First-principles data

Crystal & Symmetry & System & Functional & Remark & Maximum zone-center phonon frequency (no LO-TO splitting) [1/cm] & lab value \\
\hline
triclinic Zn3CdAl2P2N8 & P1, no. 1 & - & HSE06 & without LO-TO splitting & 978 & - \\
monoclinic Sr2CaMoO6 & C2/m, no. 12 & - & HISS & without LO-TO splitting & 852 & - \\
tetragonal Na2ZnSiSe4 & I-42m, no. 121 & - & r2SCAN & without LO-TO splitting & 417 & - \\
Cd2HgS2Te & Imm2 & - & PET-OMat-S+D3(BJ) (machine-learned potential) & without LO-TO splitting & 272 & - \\
orthorhombic Cs2VI3F & Immm, no. 71 & - & HSE06 & without LO-TO splitting & 235 & - \\
B19 MoIr & Pmma, no. 51 & - & r2SCAN & without LO-TO splitting & 221 & - \\
tetragonal AuAlTe2 & I-42d, no. 122 & - & r2SCAN & without LO-TO splitting & 310 & - \\
double perovskite strontium aluminum tantalate & - & +3% biaxial strain in the (110) plane & PBEsol & without LO-TO splitting & 814 & - \\
tetragonal AgGa3As2Se2 & P-4m2, no. 115 & +2.4% biaxial strain in the (110) plane & PBEsol & without LO-TO splitting & 265 & - \\
CsLiS & P-6m2 & - & PBEsol+D3(BJ) & without LO-TO splitting & 409 & - \\
orthorhombic Au7Cu & Fmmm, no. 69 & - & PBEsol & without LO-TO splitting & 160 & - \\
cubic W3Rh & Fm-3m, no. 225 & - & BEEF-vdW & without LO-TO splitting & 172 & - \\
monoclinic InAl3P2Sb2 & C2, no. 5 & - & MACE-MPA-0 (machine-learned potential) & without LO-TO splitting & 391 & - \\
rhombohedral Ge4C & R3m, no. 160 & +3% biaxial strain in the (0001) plane, other dimensions held & PBEsol & without LO-TO splitting & 618 & - \\
tetragonal Au5AgSi & P4/mmm, no. 123 & - & PBEsol & without LO-TO splitting & 288 & - \\
monoclinic K2NaH2F & Cm, no. 8 & +1.2% biaxial strain in the (001) plane & r2SCAN & without LO-TO splitting & 908 & - \\
rhombohedral InAu2Sb & R-3m, no. 166 & - & PET-OMAD-S (machine-learned potential) & without LO-TO splitting & 132 & - \\
NaAlSi & P63/mmc & - & PBEsol & without LO-TO splitting & 461 & - \\
rhombohedral PbSnSSe & R3m, no. 160 & +1.6% uniaxial strain along [1-100] & vdW-DF2 & doubtful: the cells may differ in a second way, such as a distortion that only some of them made, so their differences needn't come from the stated change; without LO-TO splitting & 214 & - \\
orthorhombic ReFeB2 & Amm2, no. 38 & - & HSE06 & doubtful; without LO-TO splitting & 741 & - \\
δ-tungsten carbide & - & -1.5% biaxial strain in the (11-20) plane & r2SCAN & without LO-TO splitting & 649 & - \\
trigonal SnGeSiO6 & P312, no. 149 & -1.5% biaxial strain in the (0001) plane & HSE06 & without LO-TO splitting & 817 & - \\
tetragonal Sr2HFCl2 & P-4m2, no. 115 & - & HSE12 & without LO-TO splitting & 909 & - \\
hexagonal Zr3Ti3Ge2As & P-62m, no. 189 & +2% biaxial strain in the (0001) plane, other dimensions held & r2SCAN & without LO-TO splitting & 294 & - \\
tetragonal CaCuO2 & P4/mmm, no. 123 & +1% biaxial strain in the (100) plane & r2SCAN & without LO-TO splitting & 617 & CaCuO2 (infinite-layer, P4/mmm): highest zone-centre phonon = 573 cm⁻¹ (film, 300 K, infrared reflectivity) \\
monoclinic CH2As4 & Pm, no. 6 & - & vdW-DF3-opt1 & without LO-TO splitting & 2968 & - \\
NiAs-type scandium monotelluride & - & -2% biaxial strain in the (11-20) plane & PBEsol & without LO-TO splitting & 240 & - \\
cubic CdAl3N & Pm-3m, no. 221 & on the lattice of CdSc3N & HSE06 & without LO-TO splitting & 165 & - \\
orthorhombic GaAl2BAs4 & Pmm2, no. 25 & - & BEEF-vdW & without LO-TO splitting & 562 & - \\
Na2HgS2 & I4/mmm & - & PET-OMat-S (machine-learned potential) & without LO-TO splitting & 357 & - \\
B3 magnesium selenide & - & at 1 GPa & r2SCAN & without LO-TO splitting & 282 & - \\
tetragonal Pb4CdTeSe4 & I4/m, no. 87 & - & r2SCAN & without LO-TO splitting & 134 & - \\